Calculations on hexagonal MoCo3 (P-6m2) with rVV10 yield a magnetic moment of 1.0 μB/atom.

Calculations on tetragonal VNbO4 (P-4m2) with WC yield a magnetic moment of 0.3 μB/atom.

Calculations on CrPt5 (P4/mmm) (-1% biaxial strain in the (001) plane) with DFT-r2SCAN yield a magnetic moment of 0.4 μB/atom.

With TASK, we obtain for VCo6Ge (P4/mmm) (-1.5% biaxial strain in the (001) plane) (remark: doubtful) a magnetic moment of 0.8 μB/atom.

With r2SCAN+SOC, we obtain for cubic NbMn2Ga (Fm-3m) a magnetic moment of 1.4 μB/atom.

With DFT-PBEsol, we obtain for orthorhombic Mn2Fe3Pt2Ni (Pmm2) (pressurized to 3 GPa) (remark: not the ground state; doubtful: it relaxed to a cell whose proportions differ from the given one's by over 8%) a magnetic moment of 0.9 μB/atom.

Calculations on rhombohedral CuGa4MnSe8 (R3m) (using the CuIn4MnSe8 cell parameters) with r2SCAN+rVV10 yield a magnetic moment of 0.3 μB/atom.

With MS0, we obtain for NpCl3 (P63/m) a magnetic moment of 1.0 μB/atom.

Calculations on CoPd2 (Immm) with PBEsol+SOC yield a magnetic moment of 0.9 μB/atom.

As measured, unstrained Fe0.333Co0.333Ni0.333 (alloy, Fm-3m) has a saturation moment per atom of 1.702 μB (5 K, SQUID magnetometry). Calculations on trigonal FeCoNi (P3m1) (using the RuCoNi cell parameters) with DFT-HSE06 (remark: doubtful: the cell isn't fully relaxed) yield a magnetic moment of 1.9 μB/atom.

With DFT-HSE06, we obtain for orthorhombic IrCr2SbO8 (Cmmm) (using the IrCr2BiO8 cell parameters) (remark: doubtful) a magnetic moment of 0.3 μB/atom.

With DFT-PBEsol, we obtain for Hf2ZrVO8 (Pmm2) a magnetic moment of 0.1 μB/atom.

Calculations on Mn3Ir (I4/mmm) (-1.2% biaxial strain in the (001) plane) with DFT-PBEsol yield a magnetic moment of 0.3 μB/atom.

With OFR2, we obtain for cubic CeAgCd2 (Fm-3m) a magnetic moment of 0.3 μB/atom.

With HSE12, we obtain for orthorhombic Co4PtCu (Pmm2) (remark: doubtful: the cell isn't fully relaxed) a magnetic moment of 1.5 μB/atom.

Calculations on tetragonal MgMnSe2 (P-4m2) (biaxial ε_∥ = +1%, (001) plane) with DFT-PBEsol yield a magnetic moment of 1.2 μB/atom.

Measurements on PtNi (disordered, Fm-3m) find a saturation moment per atom of 0.25 μB (disordered, vibrating sample magnetometer). With PBEsol+SOC, we obtain for L10 PtNi a magnetic moment of 0.4 μB/atom.

With DFT-r2SCAN, we obtain for monoclinic Co2NiCu2 (C2/m) (uniaxially strained by +1% along [010]) a magnetic moment of 0.9 μB/atom.

Calculations on monoclinic Mn13Co2 (C2/m) (pressurized to 5 GPa) with DFT-r2SCAN (remark: doubtful) yield a magnetic moment of 0.1 μB/atom.

Calculations on VTe5 (Cmcm) with DFT-PBEsol yield a magnetic moment of 0.2 μB/atom.

Calculations on cubic MgFe3O4 (Pm-3m) (++− spin pattern) with WC yield a magnetic moment of 0.5 μB/atom.

Calculations on cubic Hf2CrMn (Fm-3m) with r2SCAN+SOC yield a magnetic moment of 0.7 μB/atom.

With TASK, we obtain for trigonal PbFe2Cl6 (P-31m) (using the PbMn2Cl6 cell parameters) a magnetic moment of 0.9 μB/atom.

With BLYP, we obtain for alpha-nickel molybdate (under biaxial strain of +2.4% in the (100) plane, other dimensions fixed) a magnetic moment of 0.3 μB/atom.